First-principles data

[TM] MgPb2Sn2Te5 (space group Imm2, #44): atomic volume = 31 Å³/atom
[r2SCAN+D3(BJ)-ATM] MgSn2 (space group C2/m, #12): atomic volume = 25 Å³/atom
[PET-OMat-S (machine-learned potential)] Se3Te (space group R-3c, #167): atomic volume = 25 Å³/atom
[hybrid DFT (HSE06)] Sb3Ga2PAs4 (space group Imm2): atomic volume = 27 Å³/atom
[DFT (r2SCAN)] PbCdSe2 (space group R-3m), +2% uniaxial strain along [0001]: atomic volume = 26 Å³/atom
[DFT (r2SCAN)] BaSi2 (space group P4332), +1.2% biaxial strain in the (001) plane: atomic volume = 26 Å³/atom; vs expt.: unstrained BaSi2 (P-3m1): volume = 25.20 Å³/atom (diffraction)
[hybrid DFT (HSE06)] GeInSb (space group P213, #198): atomic volume = 27 Å³/atom
[PET-OMat-S (machine-learned potential)] Ca6S6Se2Sn (space group Fm-3m, #225): atomic volume = 26 Å³/atom